Band gap, by material and method

U3Si2 (P4/mbm)
- calculated, r2SCAN meta-GGA: 0.00 eV
- lab: 0 eV (β, D5a, metallic, no gap)

A15 Zr3Sn (Pm-3n)
- calculated, r2SCAN meta-GGA: 0.00 eV
- calculated, DFT (PBE): 0.00 eV
- calculated, HSE12: 0.00 eV
- calculated, rev-vdW-DF2: 0.00 eV
- calculated, HSE06 hybrid DFT: 0.00 eV
- calculated, AM05: 0.00 eV
- calculated, optB88-vdW: 0.00 eV
- calculated, DFT-LDA: 0.00 eV
- lab: 0 eV (A15, a metal, no gap)

L12 FePd3
- calculated, LAK: 0.00 eV
- calculated, DFT (PBE): 0.00 eV
- calculated, PBEsol+DMFT: 0.00 eV
- calculated, DFT-LDA: 0.00 eV
- calculated, DFT (PBEsol): 0.00 eV
- calculated, HSE06 hybrid DFT: 0.00 eV
- calculated, r2SCAN meta-GGA: 0.00 eV
- calculated, optB88-vdW: 0.00 eV
- lab: 0 eV (a metal, no gap)

Ce2Rh3Ge5 (Ibam)
- calculated, r2SCAN meta-GGA: 0.00 eV
- lab: 0 eV (a metal, no gap)

EuBe13 (Fm-3c)
- calculated, r2SCAN meta-GGA: 0.00 eV
- lab: 0 eV (a metal, no gap)

ZnAl2Se4 (I-4)
- calculated, an optimally tuned hybrid with spin-orbit coupling: 3.92 eV
- calculated, DFT (PBEsol): 2.19 eV
- calculated, HSE06 hybrid DFT: 3.30 eV
- calculated, TASK: 3.99 eV
- calculated, DFT (PBE): 2.15 eV
- calculated, DFT-LDA: 2.19 eV
- calculated, r2SCAN meta-GGA: 2.87 eV
- calculated, GW (G0W0 from r2SCAN): 3.92 eV
- lab: 3.52 eV (at 13 K, by optical spectroscopy, on a single crystal)
- lab: 3.5 eV (single crystal, 298 K)
- lab: 3.52 eV (13 K, optical energy gap)

CaIn2O4 (Pnma)
- calculated, r2SCANh: 3.50 eV
- calculated, DD-r2SCANH with spin-orbit coupling: 4.57 eV
- calculated, HSE06 hybrid DFT: 3.53 eV
- calculated, HSEsol: 3.65 eV
- calculated, r2SCAN meta-GGA: 2.65 eV
- lab: 3.88 eV (orthorhombic, powder, diffuse reflectance)
- lab: 3.2 eV (powder, approximate, RuO2-loaded photocatalyst)

SrB6 (Pm-3m)
- calculated, revPBE0: 1.21 eV
- calculated, DFT-LDA: 0.00 eV
- calculated, DFT (PBE): 0.00 eV
- calculated, revPBE+U: 0.00 eV
- calculated, PBE0: 1.08 eV
- calculated, DFT (PBEsol): 0.00 eV
- calculated, r2SCAN-L: 0.00 eV
- calculated, HISS, on the r2SCAN structure: 0.60 eV
- lab: 1.15 eV (cubic hexaboride, single crystal, ARPES)
- lab: 1.0 eV (cubic hexaboride (CaB6 type), 20 K, ARPES)

ZrSiS (P4/nmm)
- calculated, r2SCAN meta-GGA: 0.00 eV
- calculated, DFT-LDA: 0.00 eV
- calculated, AM05: 0.00 eV
- calculated, RPBE: 0.00 eV
- calculated, DFT (PBEsol): 0.00 eV
- calculated, HSE06 hybrid DFT: 0.00 eV
- calculated, DFT (PBE): 0.00 eV
- calculated, mBJ: 0.00 eV
- lab: 0 eV (tetragonal layered, metallic, no gap)

UPd2Sn (Pnma)
- calculated, r2SCAN meta-GGA: 0.00 eV
- lab: 0 eV (YPd2Si type, a metal, no gap)

AuTl2 (I4/mcm)
- calculated, PBE+D3(BJ): 0.00 eV
- calculated, LAK: 0.00 eV
- calculated, DFT (PBE): 0.00 eV
- calculated, r2SCAN meta-GGA: 0.00 eV
- calculated, optB88-vdW: 0.00 eV
- calculated, DFT (PBEsol): 0.00 eV
- lab: 0 eV (CuAl2 type (C16), metastable, a metal, no gap)

Ba2LaBiO6 (C2/m)
- calculated, DFT-LDA: 2.08 eV
- calculated, HSE06 hybrid DFT: 3.51 eV
- calculated, GW (G0W0 from r2SCAN): 3.72 eV
- calculated, r2SCAN meta-GGA: 2.62 eV
- calculated, DFT (PBEsol): 2.01 eV
- calculated, PBEsol+D3: 1.53 eV
- calculated, mBJ: 2.83 eV
- calculated, evGW0@r2SCAN: 3.91 eV
- lab: 1.6 eV (optical absorption)